| compound | symmetry | case | functional | result | expt. |
|---|---|---|---|---|---|
| orthorhombic AsInS2Te | Imm2, #44 | using the SbInS2Te cell parameters | GGA-PBE | average nearest-neighbor distance ⟨dNN⟩ 2.513 Å; avg. NN distance at the As site (4 neighbors) 2.618 Å | - |
| hexagonal WMo3S8 (tungsten molybdenum sulfide) | P-6m2, #187 | - | rev-vdW-DF2 | CBM effective mass 0.62 m_0 | - |
| Ga3NPAs | P3m1 | - | GGA-PBE | average volume per atom 19 Å³ per atom | - |
| tetragonal Ta4WC5 (tantalum tungsten carbide) | I4/m, #87 | uniaxial strain ε = +3% along [001] | GGA-PBE | average volume per atom 11 Å³ per atom | - |
| MoO3 | Pm-3m | - | r²SCAN | ΔHf -2.0 eV per atom | MoO3 (orthorhombic MoO3 type, Pnma): formation enthalpy = -180.3 kcal/mol (298 K) |
| wurtzite SiGe | - | - | GFN1-xTB (tight binding) | average volume per atom 23 Å³ per atom | - |
| tetragonal Cu-Al compound CuAl3 | I4/mmm, #139 | - | GGA-PBEsol | theoretical Eg 0.0 eV | - |
| tetragonal TiMoN (titanium molybdenum nitride) | I41md, #109 | biaxial ε∥ = +0.8%, (001) plane | LDA | near-Fermi-level density of states (DOS, window half-width ≈ 0.2 eV) 0.842 states/eV per atom | - |
| orthorhombic Ag-Cu-Ni-Sn compound AgCu3Ni2Sn2 | Pmm2, #25 | - | GGA-PBEsol | average volume per atom 14 Å³ per atom | - |
| 6H-SiC | P63mc | - | HSE06@PBE | theoretical Eg 3.0 eV | band gap = 3.0 eV (6H, indirect) |
| GeIn2Te4 | - | 2D sheet, biaxially strained in plane by -1.5% | WC | WF 5.0 eV | - |
| rock-salt ZrN | Fm-3m, #225 | uniaxial strain ε = +2% along [001] | r²SCAN | average volume per atom 12 Å³ per atom | unstrained ZrN (Fm-3m): volume = 11.99 Å³/atom (diffraction) |